DFT results

Task: estimate the DFT (PBEsol) result for neutral Vac_O in quartz-type germanium dioxide (supercell of 27 atoms).
Answer: mean outward relaxation of the nearest neighbours around the defect -0.278 Å and max. displacement of host atoms 0.364 Å

Task: estimate the DFT (LDA) result for cubic Co3IrC [Pm-3m] (remark: doubtful).
Answer: formation energy per atom 0.26 eV per atom

Q: What does DFT (r2SCAN) give for a (100) slab of tetragonal VRh2Sn [I4/mmm] (4.0 Å thick)?
A: The DOS near EF (about ±0.2 eV) is 0.798 states/eV per atom, the spin polarization near EF is 23.41 % and the max. atomic spin moment ms is 0.845 Bohr magnetons.

Q: What does DFT (PBE) give for rhombohedral MgCoTi2O6 [R3]?
A: The formation energy per atom is -2.51 eV per atom.

When ZrO2 (P21/c) is measured, the band gap is 5.5 eV.
Q: What does DFT (r2SCAN) give for monoclinic ZrO2 [P21/c]?
A: The theoretical energy gap is 4.13 eV.

Q: What does DFT (PBE) give for a (010) slab of orthorhombic TiTaAl4 [Amm2] (5.9 Å thick) (remark: doubtful: it includes the strain energy of another functional's geometry)?
A: The E_surf is 1.87 J/m².

Task: estimate the DFT (PBE) result for a (100) slab of orthorhombic GeTiO4 [Cmmm] (13.0 Å thick).
Answer: E_vac − E_VBM 7.60 eV

Experimentally, CaF2 (Fm-3m) has an ionisation energy of 11.96 eV (printed as work function, Fermi energy plus half the gap).
Task: estimate the DFT (PBEsol) result for a (010) slab of orthorhombic calcium fluoride [Pnma] (3.6 Å thick).
Answer: E_vac − E_VBM 9.25 eV

Q: What does DFT (LDA) give for a (010) slab of orthorhombic CoAl6 [Immm] (9.4 Å thick) (remark: doubtful: it includes the strain energy of another functional's geometry)?
A: The E_surf is 1.47 J/m².

Task: estimate the DFT (PBE) result for a (001) slab of S-phase MgCuAl2 (7.1 Å thick).
Answer: workfunction 3.93 eV

Q: What does DFT (LDA) give for a (100) slab of orthorhombic HfZrC [Pmn21] (8.3 Å thick)?
A: The E_surf is 2.78 J/m².

Task: estimate the DFT (PBE) result for a slab model of the (010) surface of YScInN3 (with a thickness of about 7 Å, orientation given in the ordered crystal's own axes).
Answer: CBM depth below vacuum 2.70 eV

Q: What does DFT (r2SCAN) give for neutral Vac_Cd in monoclinic AgCd2CCl [Pm] (30-atom cell, μi = μi(pure element)) (remark: doubtful: it includes the strain energy of another functional's geometry)?
A: The E_f is 1.78 eV.

Task: estimate the vdW-DF result for a (100) slab of beta-GaAlO3 (17.7 Å thick).
Answer: E_vac − E_VBM 7.03 eV

Q: What does DFT (LDA) give for orthorhombic MgSnGe4O6 [Pmm2] (remark: doubtful: it includes the strain energy of another functional's geometry)?
A: The MgSn5O6–MgGe5O6 mixing energy (Pmm2 endmembers as reference) is 0.165 meV atom⁻¹.

Task: estimate the PBE+D3(BJ) result for Sb_Se in trigonal selenium (1-in-27 replacement).
Answer: lattice constant a 4.090 Å, lattice parameter c 5.114 Å, mean distance between the dopant and its 2 nearest neighbours 2.654 Å and atomic volume change ΔΩ/Ω0 -0.643 %